DFT results

crystal & space group & case & functional & remark & result & experimental value \\
\hline
CsRbSe2 & Pmc21 & - & r2SCAN & - & ΔHf -1.1 eV atom⁻¹ & - \\
VInO2 (vanadium indium oxide) & R-3m & - & rMS-RPBEl & - & spin polarization near the Fermi level 80.86 %; highest spin magnetic moment among all atomic sites 1.691 μ_B & - \\
ZnHfN2 & I41/amd & - & PBEsol & without LO-TO splitting & maximum zone-center phonon frequency (no LO-TO splitting) 577 cm⁻¹ & - \\
Ag4SiGeSeS5 & Cm & - & HSE06 & - & theoretical band gap Eg 1.1 eV & - \\
CuAgB2S2Se2 & C2 & (010)-plane biaxial strain: +0.8% & r2SCAN & - & lattice constant a 7.635 Å; unit cell dimension b 9.061 Å; cell length c 5.267 Å; ρ_calc 5.183 g/cm³; average nearest-neighbor distance 2.105 Å; minimum distance from B to its nearest neighbors 1.935 Å & - \\
MnGa2Se4 & I-4 & -3.6% biaxial strain in the (001) plane, other dimensions held & B3LYP & - & lowest optical-branch frequency at the BZ center (negative for an imaginary mode) 77.23 cm⁻¹ & - \\
Hg5S4Te & P3m1 & - & r2SCAN & - & volume per atom 28 Å3/atom & - \\
LiAsF6 & Fm-3m & - & PBE0 & - & theoretical band gap Eg 8.8 eV & - \\
Rb2Na2HfTe4 (rubidium sodium hafnium telluride) & C222 & - & PBEsol & without LO-TO splitting & maximum zone-center phonon frequency (no LO-TO splitting) 220 cm⁻¹ & - \\
TiRuAl4 intermetallic & Cmmm & - & HSE06 & - & DOS within ~0.2 eV of EF 0.228 states/eV per atom & - \\
Ru2CuAl3 intermetallic & Cmmm & - & HSE06 & - & Debye temperature (elastic) 556.9 K & - \\
Mg2NbPd3 intermetallic & P4/mmm & - & r2SCAN & - & ΔHf -0.6 eV atom⁻¹ & - \\
Mg3NBi & Pm-3m & at 10 GPa & r2SCAN50 & - & theoretical band gap Eg 3.9 eV & - \\
La6InPb3 & Pmm2 & - & PBEsol & - & ρ_calc 8.071 g/cm³; average nearest-neighbor distance 3.249 Å; lattice constant a 5.002 Å; Pb-site bond length averaged over the 9 nearest neighbours 3.352 Å & - \\
MgCdAs4 & F222 & - & PET-OMAD-S (machine-learned potential) & - & arithmetic mean of the Voigt and Reuss shear moduli 15.18 GPa; polycrystalline Young's modulus (Hill) 40.18 GPa; maximum phonon frequency at Γ (simulation cell) 289.7 cm⁻¹; formation energy referenced to the I4122 phases of CdAs2 and MgAs2 3.524 meV per atom; Poisson's ratio (Hill) 0.324; aggregate compressional wave velocity VP 3.417 km s⁻¹ & - \\
Ti2WAu intermetallic & Ama2 & - & vdW-DF-cx & - & theoretical band gap Eg 0.0 eV & - \\
K4AuCl3 & Pm-3m & - & PBEsol & - & incompressibility 16 GPa & - \\
IrCu intermetallic & P4/nmm & - & r2SCAN & - & basal-plane resistivity due to electron-phonon scattering at 300 K 15.25 μΩ-cm; phonon-limited resistivity along the c axis at 300 K 14.35 μΩ-cm; λ 0.315; conduction-electron mean free path at 300 K 8.345 nm & - \\
CaTlInBr4 (calcium thallium indium bromide) & Cm & - & PBEsol & - & harmonic average of the effective mass of holes over crystal directions 1.318 m0; arithmetic mean of the Voigt and Reuss shear moduli 7.03 GPa; polycrystalline Young's modulus (Hill) 17.46 GPa; maximum phonon frequency at Γ (simulation cell) 201.8 cm⁻¹; formation energy referenced to the C2/m phases of CaTl2Br4 and CaIn2Br4 0.830 meV per atom; Poisson's ratio (Hill) 0.242 & - \\
hexagonal LiO & P63/mmc & +1% biaxial strain in the (11-20) plane & PBEsol & - & volume per atom 8 Å3/atom & unstrained LiO (P63/mmc): volume = 8.47 Å³/atom (diffraction) \\
SiC & Cmmm & (001)-plane biaxial strain: +1.6% & PBEsol+D3(BJ) & - & theoretical band gap Eg 0.0 eV & unstrained SiC (6H, P63mc): band gap = 3.02 eV (298 K) \\
W2IrRh & P4/mmm & - & PBEsol & - & electrical resistivity at 300 K 8 μΩ-cm & - \\
Mg4Se3Te & Cm & -0.5% uniaxial strain parallel to [010] & r2SCAN & - & lattice constant a 15.83 Å; unit cell dimension b 4.292 Å; cell length c 7.472 Å; ρ_calc 3.423 g/cm³; average nearest-neighbor distance 2.602 Å; minimum distance from Mg to its nearest neighbors 2.568 Å & - \\
C15 NaPt2 & Fd-3m & - & optB88-vdW & - & volume per atom 18 Å3/atom & volume = 17.45 Å³/atom (diffraction) \\